Simulation summary

* Ag2GeS3 (P1): r²SCAN calculated band gap 0.0 eV [lab value: Ag2GeS3 (Cmc21): band gap = 1.98 eV (optical absorption edge)]
* CO2 (R-3m), under 0.5 GPa: PBEsol+D4 calculated band gap 6.6 eV
* InGeTe3 (R-3): PBEsol0 calculated band gap 1.8 eV
* Ba5Sb2OS (P4/mmm): r²SCAN calculated band gap 0.9 eV
* Bi3SbSeTe5 (Pm), +0.5% equibiaxial strain in (001): HSE06+D3 calculated band gap 0.6 eV
* Ti4InN2S (P-6m2), +1.2% equibiaxial strain in (11-20): r2SCAN+SOC calculated band gap 0.0 eV
* hexagonal LiO (P63/mmc), -1.5% biaxial strain in the (10-10) plane: QSGW calculated band gap 7.6 eV [lab value: unstrained LiO (P63/mmc): optical gap = 3.0 eV (powder, 295 K, UV/Vis diffuse reflectance)]
* MgSn3O4 (P4mm), under 1 GPa: HSE calculated band gap 1.3 eV
* RuAsSe (P21), +3% biaxial strain in the (001) plane, other dimensions held: HSE calculated band gap 1.7 eV
* vacancy-ordered double perovskite Rb2SnCl6 (Fm-3m): HSE03 calculated band gap 3.6 eV [lab value: optical gap = 4.42 eV (powder, diffuse reflectance)]
* SiO2 (I41/amd): r²SCAN calculated band gap 6.5 eV [lab value: SiO2 (phase not stated): band gap = 8.8 eV (approximate value)]
* Mg3Pb3Se5Te (P3m1): GGA-PBEsol calculated band gap 1.0 eV
* CuBS2 (P21), -0.75% uniaxial strain parallel to [001]: HSE calculated band gap 2.2 eV [lab value: unstrained CuBS2 (I-42d): band gap = 3.61 eV (powder, UV-Vis diffuse reflectance)]
* PbGe2Cl6 (C2/m), -2% uniaxial strain parallel to [100]: optB88-vdW calculated band gap 2.7 eV
* CH8AsN3O4 (P21/c): DSH calculated band gap 8.3 eV
* Ni2AgCu3 (P4/mmm): r2SCAN+rVV10 calculated band gap 0.0 eV
* R-Nb2O5 (C2/m), -2% equibiaxial strain in (010): TASK calculated band gap 3.1 eV [lab value: Nb2O5 (phase not stated): band gap = 3.4 eV (n-type)]
* C14H14N4O4 (P-1), +4.5% equibiaxial strain in (100): r²SCAN calculated band gap 2.0 eV
* Ag2TeCl6 (R-3), R-3 order with 33% unlike pairs: HSE06+D3(BJ) (remark: doubtful: a label or description may not fit the structure that was computed) calculated band gap 2.8 eV
* Fe3PtPdNi7 (Pmmm), applied [010]–[001] shear of +5.4%: GGA-PBEsol calculated band gap 0.0 eV
* BaCaAl4O8 (Pm), -2.25% biaxial strain in (100), no Poisson relaxation: HSE12 calculated band gap 6.6 eV
* Ba2LaTaO6 (C2/m), +1% uniaxial strain parallel to [100]: HSE calculated band gap 5.1 eV
* C4N5S3 (P-1), +2% biaxial strain in (100), no Poisson relaxation: HSE06+D3(BJ) calculated band gap 0.0 eV
* Ca2SnTe3 (P-3m1): evGW0@PBEsol calculated band gap 1.9 eV
* HfTi2Mo2N5 (R-3m): HSE calculated band gap 0.0 eV
* Ba2SrI6 (P-62m): DD-RSH-CAM calculated band gap 4.5 eV
* BaSrPbF6 (Imm2), +2% uniaxial strain parallel to [100]: HSE03 calculated band gap 6.1 eV
* ScCu2Al3 (P6/mmm): GGA-PBEsol calculated band gap 0.0 eV
* Zr3S2Se2Te2 (P-3m1), -2% biaxial strain in the (0001) plane: LDA calculated band gap 0.0 eV
* Ag3PTe4 (P-43m): TASK calculated band gap 0.0 eV
* Cd3ZnS2Te2 (R3m): r²SCAN calculated band gap 0.5 eV
* β-BBO (BaB2O4), -1% uniaxial strain parallel to [0001]: HSE calculated band gap 6.6 eV [lab value: unstrained BaB2O4 (β, R3c): band gap = 6.2 eV (single crystal, 298 K, direct)]